Calculated properties

Be8CrP16Si3Sn4 (#82) by HSE -> calculated E_gap 0.85 eV
lithium strontium hafnium oxide (LiSrHf7O16) (#1) by PBE0 -> calculated E_gap 2.74 eV
silver zinc indium sulfide (AgZn3InS5) (#1) by DD-RSH-CAM with spin-orbit coupling -> calculated E_gap 3.02 eV
sodium indium tin selenide (NaInSnSe4) (#82) by DD-r²SCANH with spin-orbit coupling -> calculated E_gap 2.90 eV
magnesium zinc selenide (MgZn3Se4) (#121) by HSE -> calculated E_gap 2.62 eV
intermetallic RuSn (#198) by HSE -> calculated E_gap 0.42 eV
Si2Te (#59) by HSE -> calculated E_gap 0.00 eV
lorandite (AsS2Tl) by HSE -> calculated E_gap 2.18 eV; vs observed: band gap = 2.25 eV (lorandite, single crystal, polarized optical spectroscopy)
cesium zirconium selenide (Cs2ZrSe3) (#63) by HSE -> calculated E_gap 2.14 eV
intermetallic ErFeRu (#74) by r²SCAN+rVV10 (remark: 4f levels left out) -> calculated E_gap 0.00 eV
intermetallic Ta11In4 (#10) by r²SCAN -> calculated E_gap 0.00 eV
SSe15V16 (#42) by r²SCAN -> calculated E_gap 1.12 eV
MAX-phase InNZr2 by HSE -> calculated E_gap 0.00 eV
InGaSe3 (P61) by HSE -> calculated E_gap 2.33 eV
Br3Cl3TaTl (#160) by an optimally tuned hybrid with spin-orbit coupling -> calculated E_gap 3.91 eV
zinc tin bismuth arsenide (Zn7Sn8BiAs16) (#82) by HSEsol -> calculated E_gap 0.00 eV
calcium bismuth selenide (Ca2Bi2Se5) (#164) by r²SCAN -> calculated E_gap 1.39 eV
barium lead oxide (BaPb3O4) (#164) by HSE -> calculated E_gap 2.39 eV
Ag16GeS24Si7 (#1) by r²SCANh -> calculated E_gap 2.41 eV
mercury cadmium selenide (HgCd3Se4) (#115) by HSE -> calculated E_gap 1.04 eV
FePt2Cu (P4/mmm) by r²SCAN -> calculated E_gap 0.00 eV
chalcopyrite AgGaS2 (I-42d) by r²SCAN -> calculated E_gap 1.55 eV; vs observed: band gap = 2.73 eV (chalcopyrite, 300 K)
BNTi2 (#63) by HSE -> calculated E_gap 0.00 eV
BaAu2SnS4 (C2221) by HSE -> calculated E_gap 1.48 eV
Y3Ge2 (P4/mbm) by r²SCAN -> calculated E_gap 0.00 eV
Ta5Co (C2/m), no spin by r²SCAN -> calculated E_gap 0.00 eV
Hf3O8Si (#215) by DD-RSH-CAM with spin-orbit coupling -> calculated E_gap 7.22 eV
GeLiTe2 (#2) by HSE -> calculated E_gap 0.99 eV
Ga4TiO8 (C2/m) by HSE -> calculated E_gap 4.31 eV
rutile O2Sn (#136) by HSE -> calculated E_gap 2.84 eV; vs observed: band gap = 3.5 eV (approximate)
alpha-GeSe (Pnma) by evGW0 -> calculated E_gap 1.55 eV; vs observed: band gap = 1.2 eV (optical)
Ta3O6N (Cm) by G0W0 with spin-orbit coupling -> calculated E_gap 3.57 eV